DFT results

When fergusonite lutetium orthotantalate (C2/c) (gap: HSE06, wavelength: 589, thickness: 500) is calculated with r2SCAN with independent particles and HSE06's gap, the electronic permittivity by independent particles is 4.27. Measurements on LuTaO4 (M'-type fergusonite, P2/a, P2/c) find an electronic permittivity of 4.18 (ceramic, 300 K, infrared reflectivity fit).

When PbCO3 (lead(II) carbonate) (R3m) (gap: HSE06, wavelength: 589, thickness: 500) is calculated with r2SCAN+rVV10 with independent particles and HSE06's gap, the electronic permittivity by independent particles is 4.04.

We ran r2SCAN+rVV10 with independent particles and HSE06's gap on Cs2 S3 Ti1 (Cmcm) (gap: HSE06, wavelength: 589, thickness: 500) and found that its electronic permittivity by independent particles is 4.96.

We ran r2SCAN+rVV10 with independent particles and HSE06's gap on Cl1 Eu2 H3 S3 (Pm) (gap: HSE06, wavelength: 589, thickness: 500) and found that its electronic permittivity by independent particles is 3.90.

When AuBr (aurous bromide) (Cmcm) (gap: HSE06, wavelength: 589, thickness: 500) is calculated with r2SCAN+D4 with independent particles and HSE06's gap, the electronic permittivity by independent particles is 4.93.

We ran r2SCAN with independent particles and HSE06's gap on As1 Be1 Ga1 Te1 (P1) (gap: HSE06, wavelength: 589, thickness: 500) and found that its electronic permittivity by independent particles is 8.69.

We ran r2SCAN+rVV10 with independent particles and HSE06's gap on Cl2 I1 La2 (C2/m) (gap: HSE06, wavelength: 589, thickness: 500) and found that its electronic permittivity by independent particles is 9.25.

When Br1 Cl5 Pd3 (P-1) (gap: HSE06, wavelength: 2000, thickness: 500) is calculated with r2SCAN+rVV10 with independent particles and HSE06's gap, the electronic permittivity by independent particles is 4.86.

We ran r2SCAN+rVV10 with independent particles and HSE06's gap on BaHgSe2 (Amm2) (gap: HSE06, wavelength: 589, thickness: 500) and found that its electronic permittivity by independent particles is 6.96.

When YBiTe3 (P3m1) (gap: HSE06, wavelength: 589, thickness: 500) is calculated with r2SCAN with independent particles and HSE06's gap, the electronic permittivity by independent particles is 13.37.

We ran r2SCAN+rVV10 with independent particles and HSE06's gap on PtSnI6 (R3) (gap: HSE06, wavelength: 589, thickness: 500) and found that its electronic permittivity by independent particles is 9.19.

When F4 Li1 Mn1 (P1) (gap: HSE06, wavelength: 589, thickness: 500) is calculated with r2SCAN+U with independent particles and HSE06's gap, the electronic permittivity by independent particles is 1.80.

When ThNF (thorium nitride fluoride) (R-3m) (gap: G0W0, wavelength: 589, thickness: 500) is calculated with r2SCAN with independent particles and G0W0's gap, the electronic permittivity by independent particles is 4.73.

We ran r2SCAN with independent particles and HSE06's gap on calcite-type aluminium orthoborate (gap: HSE06, wavelength: 589, thickness: 500) and found that its electronic permittivity by independent particles is 2.92.

When GaSiBr3 (P21/m) (gap: HSE06, wavelength: 589, thickness: 500) is calculated with r2SCAN+rVV10 with independent particles and HSE06's gap, the electronic permittivity by independent particles is 4.43.

We ran r2SCAN+D4 with independent particles and HSE06's gap on Ga1 I6 Rh1 (F222) (gap: HSE06, wavelength: 589, thickness: 500) and found that its electronic permittivity by independent particles is 6.78.

When EuSiF6 (R-3m) (gap: HSE06, wavelength: 589, thickness: 500) is calculated with r2SCAN with independent particles and HSE06's gap, the electronic permittivity by independent particles is 2.22.

When Ca3 P4 Sr3 (P3m1) (gap: HSE06, wavelength: 589, thickness: 500) is calculated with r2SCAN with independent particles and HSE06's gap, the electronic permittivity by independent particles is 6.07.

When Th3Pt3Sb4 (I-43d) (gap: HSE06, wavelength: 589, thickness: 500) is calculated with r2SCAN+rVV10 with independent particles and HSE06's gap, the electronic permittivity by independent particles is 19.50.

We ran r2SCAN with independent particles and HSE06's gap on Th3As4 (I-43d) (gap: HSE06, wavelength: 589, thickness: 500) and found that its electronic permittivity by independent particles is 18.89.

When Ca2 Mg1 P2 (Pnma) (gap: HSE06, wavelength: 589, thickness: 500) is calculated with r2SCAN with independent particles and HSE06's gap, the electronic permittivity by independent particles is 7.10.

We ran r2SCAN with independent particles and HSE06's gap on In4SbP3 (P-4m2) (gap: HSE06, wavelength: 589, thickness: 500) and found that its electronic permittivity by independent particles is 11.03.

We ran r2SCAN with independent particles and HSE06's gap on SrZrF6 (strontium hexafluorozirconate) (Cmme) (gap: HSE06, wavelength: 589, thickness: 500) and found that its electronic permittivity by independent particles is 2.34.

We ran r2SCAN with independent particles and HSE06's gap on B2 Li2 O5 Zn1 (Cmc21) (gap: HSE06, wavelength: 589, thickness: 500) and found that its electronic permittivity by independent particles is 2.72.

We ran r2SCAN with independent particles and HSE06's gap on α-lanthanum metaborate (gap: HSE06, wavelength: 589, thickness: 500) and found that its electronic permittivity by independent particles is 2.91.